Formula; Space group; Case; Theory; Remark; Result; measured
YCuW₂O₈; P2/c; -; HSE06; -; "calculated largest energy gap near the Fermi level 2.438 eV; calculated energy of the lowest unoccupied state relative to the highest occupied state 2.438 eV"; -
In₃Ga₂Al₃As₈; Cm; -; SCAN+rVV10; -; "calculated largest energy gap near the Fermi level 0.701 eV; calculated energy of the lowest unoccupied state relative to the highest occupied state 0.701 eV"; -
InGaBAs₃; P1; -; HSE06; -; "calculated largest energy gap near the Fermi level 0.622 eV; calculated energy of the lowest unoccupied state relative to the highest occupied state 0.622 eV"; -
MgGaAlO₄; Cm; -; r2SCAN; -; "calculated largest energy gap near the Fermi level 4.381 eV; calculated energy of the lowest unoccupied state relative to the highest occupied state 4.381 eV"; -
Sr₄Ti₃O₁₀; I4/mmm; Br_O (site 1 of 4), 10% Br doping; DSH; doubtful; calculated largest energy gap near the Fermi level 4.057 eV; Sr4Ti3O10 (I4/mmm): band gap 3.39 eV (film, 49.3 nm, in the basal plane, ellipsometry and reflectivity)
NaLi₂Sb; Fm-3m; Vac_Sb⁰, periodic cell with 32 atoms; MS0; doubtful: the cell isn't fully relaxed; "calculated largest energy gap near the Fermi level 0.447 eV; calculated energy of the lowest unoccupied state relative to the highest occupied state 0.000 eV"; -
La3BiO3; C2/m; -; HSE06; -; "calculated largest energy gap near the Fermi level 1.057 eV; calculated energy of the lowest unoccupied state relative to the highest occupied state 1.057 eV"; -
Sc12Al4PO23; P1; -; HSEsol; -; "calculated largest energy gap near the Fermi level 2.221 eV; calculated energy of the lowest unoccupied state relative to the highest occupied state 1.544 eV; maximum spin magnetic moment on a single atom 0.455 μ_B"; -